* lithium perchlorate in Pnma: r2SCAN meta-GGA volume per atom 11.8 Å^3/atom; vs measured: volume = 12.05 Å³/atom (diffraction)
* NaAlTe2 (sodium aluminum telluride) in I4/mcm: r²SCAN+rVV10 volume per atom 28.7 Å^3/atom
* ZrSnSb in P4/nmm: r2SCAN meta-GGA volume per atom 24.1 Å^3/atom
* Cu3SiO4 in P4/n: r²SCANh volume per atom 11.8 Å^3/atom
* Cd2GeSiP4 in I-4: r2SCAN meta-GGA volume per atom 21.8 Å^3/atom
* V-Ni-Al compound VNiAl in P4mm: r2SCAN meta-GGA volume per atom 12.7 Å^3/atom
* LiFeSiO4 in Pc: r²SCAN+U volume per atom 11.9 Å^3/atom
* Na-Rh-Pb compound NaRhPb2 in Cmcm: r2SCAN meta-GGA volume per atom 23.7 Å^3/atom
* PrPd2Si in Pnma: r2SCAN meta-GGA volume per atom 18.8 Å^3/atom
* Dy3Fe2Si3 in Cmcm: r2SCAN meta-GGA volume per atom 18.7 Å^3/atom
* Mg-In compound Mg3In in P63/mmc: r2SCAN meta-GGA volume per atom 22.2 Å^3/atom
* SrIr2Ge2 (strontium iridium germanide) in I4/mmm: r2SCAN meta-GGA volume per atom 19.0 Å^3/atom
* TcP3 (technetium phosphide) in Pnma: r2SCAN meta-GGA volume per atom 15.4 Å^3/atom
* C6H14N4 in C2/c: r²SCAN+rVV10 volume per atom 8.1 Å^3/atom; vs measured: volume = 8.75 Å³/atom (120 K, diffraction)
* AgZn2GaS4 (silver zinc gallium sulfide) in I-4: r²SCAN+rVV10 volume per atom 20.2 Å^3/atom
* Ruddlesden-Popper Sr2ZrO4 in I4/mmm: r2SCAN meta-GGA volume per atom 15.5 Å^3/atom
* ordered Sn0.5Ge0.5Te in R-3m: r²SCAN+rVV10 volume per atom 28.9 Å^3/atom
* Hf3Co2Si3 in Cmcm, no spin: r2SCAN meta-GGA volume per atom 14.9 Å^3/atom
* orthorhombic molybdenum digermanide: r2SCAN meta-GGA volume per atom 15.7 Å^3/atom; vs measured: volume = 15.65 Å³/atom (diffraction)
* tungsten trioxide in P4/nmm: HSE06 hybrid DFT volume per atom 13.9 Å^3/atom; vs measured: volume = 13.83 Å³/atom (diffraction)
* Ca2CoGa4Ge2 (calcium cobalt gallium germanide) in I4/mmm: r2SCAN meta-GGA volume per atom 18.9 Å^3/atom
* M-gadolinium niobate: r2SCAN meta-GGA volume per atom 12.7 Å^3/atom
* Hf3Pt3Sb4 (hafnium platinum antimonide) in I-43d: r2SCAN meta-GGA volume per atom 20.8 Å^3/atom
* ErFe2Co3 in Cmmm: r2SCAN meta-GGA volume per atom 14.1 Å^3/atom